Simulation summary

TPSS predicts that Mg6InAl [P4/mmm] has a density of states within about 0.4 eV of the Fermi level of 0.427 states/eV per atom.

r²SCAN predicts that the (11-20) Sc4Ag2ZnGa surface [R-3m] (7.1 Å film) has a mean distance to the nearest neighbour of 2.832 Å, a distance between the film's outermost nuclei of 5.063 Å and a shortest distance between two atoms of 2.755 Å.

r²SCAN predicts that the (110) VMo surface [Fd-3m] (17.2 Å film) has a surface energy of 2.90 J/m2.

r2SCAN-L predicts that a Na atom occupying a Ba lattice site (site 2 of 2) in Ba2ZnO3 [C2/c] (1 in 8) has a net spin moment of the cell of 1 μB and a largest spin moment on one atom of 0.128 μB.

HSE gives a Ta atom occupying a Ru lattice site in FeSi-type ruthenium monosilicide [P213] (1 in 16) a computed gap between filled and empty levels of 0.000 eV.

HSEsol gives a Ti atom occupying a Cr lattice site (site 1 of 2) in Cr3Se4 [P-1] (1 in 12) a net spin moment of the cell of 2 μB and a largest spin moment on one atom of 3.454 μB.

HSE predicts that HfCo4As2 [P42/mnm] (remark: doubtful: it includes the strain energy of another functional's geometry) has a formation energy of -0.43 eV/atom.

GAM gives the (110) Rb2CdZn2O4 surface [C2/m] (13.1 Å film) an ionization energy of 3.89 eV.

MS2 predicts that the (110) wolframite-type scandium tantalate surface [P2/c] (11.0 Å film) has an ionization energy of 6.58 eV.

r²SCAN gives the (100) AlB2As3 surface [I-4m2] (3.5 Å film) an electron affinity of 3.93 eV.

r2SCAN+rVV10 gives Na2Cu2CrTe4 [C2/m] a computed band gap of 0.00 eV.

GGA-PBEsol predicts that fergusonite lutetium niobate [C2/c] has a lattice constant a of 6.941 Å, a lattice constant b of 10.78 Å and a lattice constant c of 5.026 Å. Experiment gives it a = 6.981, b = 10.827, c = 5.041 Å (single crystal, single-crystal X-ray diffraction, on the paper's own axes).

HSE predicts that K2AgAuSe2 [Amm2] has a volume of 28.0 Å³/atom.

r²SCAN gives the (010) potassium hexafluoroarsenate surface [C2/m] (11.5 Å film) an ionization energy of 9.95 eV.

r²SCAN predicts that a La atom occupying a Ba lattice site in BaCrS2 [P4/nmm] (1 in 8) has a lattice constant a of 4.607 Å, a lattice constant c of 9.060 Å, a mean distance from the doped site to its 14 nearest neighbours of 3.545 Å and a change in volume per atom of -0.944 %.

r2SCAN+D3(BJ) predicts that Li4Ba2SrCaBi4 [C2/m] (remark: doubtful: it includes the strain energy of another functional's geometry) has an energy of mixing from Li2BaSrBi2 and Li2BaCaBi2 in the P-3m1 structure of 6.039 meV/atom.